| Formula | Symmetry | Case | Method | V/N [Å^3/atom] | measured |
|---|---|---|---|---|---|
| InGa4P4Sb | Imm2, No. 44 | +1% biaxial strain in the (001) plane | PET-MAD-S 1.6+D3(BJ) (machine-learned potential) | 23 | - |
| IrMn | P4/mmm | - | r2SCAN meta-GGA | 14 | volume = 13.53 Å³/atom (diffraction) |
| MgScPdNi | F-43m, No. 216 | - | r2SCAN meta-GGA | 16 | - |
| InVO4 (indium orthovanadate) | Cmcm, No. 63 | - | HSE06 hybrid DFT | 14 | volume = 13.53 Å³/atom (diffraction) |